1. GeSi3O8 (C2/m), +1.5% biaxial strain in the (100) plane, other dimensions held: DFT (PBEsol) mean nearest-neighbour (NN) spacing 1.798 Å, minimum first-shell coordination distance d_min of Si 1.781 Å, largest Si–ligand distance in the first coordination shell 1.864 Å
2. InAlP2 (#115), [001] axis strained uniaxially by +0.8%: GFN1-xTB (tight binding) mean atomic volume 23.8 Å^3/atom
3. ZrSiO4 (#216): DFT (r2SCAN) (remark: without LO-TO splitting) highest-frequency Γ mode without LO–TO splitting 1067 cm-1; vs observed: ZrSiO4 (zircon, tetragonal, I41/amd): highest zone-centre phonon = 1008 cm⁻¹ (Raman spectroscopy)
4. Mg2Zn3O5 (#8), -0.5% (001) biaxial strain: DFT (r2SCAN) energy relative to the unstrained structure 0.275 meV atom⁻¹, mean in-plane normal stress in the tension-positive convention -0.710 GPa
5. Cs2Tl2Br3Cl3 (#42): DFT (PBEsol) ΔH_f -1.30 eV/atom
6. WMoP3Sb (#8), at the lattice parameters of WMoP3As: BLYP D(E) averaged from about 0.2 eV below to about 0.2 eV above E_F 0.197 states/eV per atom
7. MnCoAs (#129): DFT (PBE) largest on-site spin moment 3.168 μB
8. MoSe2, atomically thin sheet, uniaxial ΔL/L_0 = +2.4% along the in-plane direction orthogonal to a shortest lattice vector: DFT (PBE) (remark: without LO-TO splitting) highest-frequency Γ mode without LO–TO splitting 340 cm-1
9. InBr (#63), [100] axis strained uniaxially by +1%: rev-vdW-DF2 energy relative to the unstrained structure 0.113 meV atom⁻¹, uniaxial stress (tension positive) 0.135 GPa
10. RbTl2CrF6 (#225): PBE+U cell length a 9.201 Å
11. PbSi7C8 (#156): DFT (PBE) ΔH_f 0.07 eV/atom
12. rutile MgF2 (P42/mnm), at 2.5 GPa: DFT (r2SCAN) cell length a 4.569 Å, unit-cell parameter c 3.017 Å, crystal density 3.285 g/cm^3, mean nearest-neighbour (NN) spacing 1.955 Å, minimum first-shell coordination distance d_min of Mg 1.955 Å, largest Mg–ligand distance in the first coordination shell 1.976 Å; vs observed: MgF2 (P42/mnm) at ambient pressure: density = 3.148 g/cm³ (theoretical density); MgF2 (rutile, P42/mnm) at ambient pressure: a = 4.64, c = 3.06 Å